Simulation summary

| compound | symmetry | case | experiment | functional | remark | atomic volume [Å³ per atom] |
|---|---|---|---|---|---|---|
| monoclinic Ti5Co2 | C2/c | P = 10 GPa | - | HSEsol | doubtful: the cell's symmetry or starting geometry may have kept it from a lower structure | 13.8 |
| SiGe | P-4m2 | - | - | PET-OMat-S (machine-learned potential) | - | 22.0 |
| tetragonal CaPdAl2Ge | I4mm | - | - | HSE06 | - | 19.0 |
| orthorhombic CdHg4Se3STe | C222_1 | - | - | r2SCAN | - | 29.8 |
| MnAuZn6 | P4/mmm | spins alternating (110) planes | - | PBEsol | - | 14.0 |
| La2GeBr2 | R-3m | - | - | optB88-vdW | - | 33.9 |
| Zn7CuO8 | P4/mmm | - | - | r2SCAN | - | 9.7 |
| Nb3VAu2 | P1 | - | - | PET-OMAD-S (machine-learned potential) | - | 16.5 |
| trigonal InB2P2Sb | P3m1 | - | - | PET-OMAD-S (machine-learned potential) | - | 17.8 |
| L12 VPd3 | - | - | VPd3 (I4/mmm): volume = 14.34 Å³/atom (diffraction) | r²SCAN-L | - | 14.8 |
| monoclinic Mn16SnGe | C2/m | under uniaxial strain of +2.4% in the [010] direction | - | PBEsol | - | 11.2 |
| NbRu2Zn | Fm-3m | - | - | HSEsol | - | 14.1 |
| monoclinic Zr2N2O | C2/m | - | - | MACE-MPA-0 (machine-learned potential) | - | 12.6 |
| rhombohedral CaSn4Se5 | R-3m | - | - | PET-OMAD-S (machine-learned potential) | - | 26.3 |
| hexagonal La3CoAlS7 | P6_3 | ferromagnetic order | - | r2SCAN | - | 22.8 |
| monoclinic ReFe | C2/m | - | - | WC | - | 12.4 |
| ZrPdSi | Pnma | at 6 GPa | - | HISS | - | 15.7 |
| rhombohedral NiCr2SnO6 | R3 | biaxial ε∥ = -1.5%, (11-20) plane | - | r2SCAN | - | 10.2 |
| tetragonal La2Ni2In | P4/mbm | biaxial ε∥ = +3.6%, (100) plane | - | LDA | - | 21.7 |
| hexagonal Pd7AuIn4 | P-6m2 | - | - | PET-OMat-S (machine-learned potential) | - | 17.5 |
| tetragonal V2B | I4/mcm | P = 20 GPa | - | PBEsol | - | 9.6 |
| rhombohedral Ta5C3P2 | R-3m | - | - | PBEsol | - | 12.7 |
| orthorhombic TiMo3 | Immm | - | - | EAM (force field) | - | 16.0 |
| tetragonal Pt5AgSi | P4/mmm | - | - | PET-OMat-S (machine-learned potential) | - | 16.0 |
| monoclinic Y2In4O9 | Cm | biaxial ε∥ = +2%, (001) plane | - | PET-MAD-S 1.6 (machine-learned potential) | - | 13.1 |
| orthorhombic Li2ZnGeSe4 | Pmn2_1 | - | Li2ZnGeSe4 (Pc): volume = 23.15 Å³/atom (296 K, diffraction) | HSE06 | - | 23.4 |
| Ti2NbVSi4 | Pmmm | - | - | MACE-MPA-0 (machine-learned potential) | - | 14.5 |
| CeNiAlSi3 | Cmcm | - | - | MACE-MPA-0 (machine-learned potential) | - | 16.3 |
| bromoform (CHBr3) | P6_3 | P = 2 GPa | - | LDA | - | 18.3 |
| rhombohedral TiWS3Se | R3m | - | - | HSE06+D3(BJ) | - | 17.8 |
| triclinic C2H7N3O2 | P-1 | P = 1 GPa | C2H7N3O2 (P-1) at ambient pressure: volume = 7.98 Å³/atom (293 K, diffraction) | rVV10 | - | 7.5 |
| monoclinic Cd3Sn3Se5Te | C2/m | - | - | PET-OMAD-S (machine-learned potential) | - | 24.9 |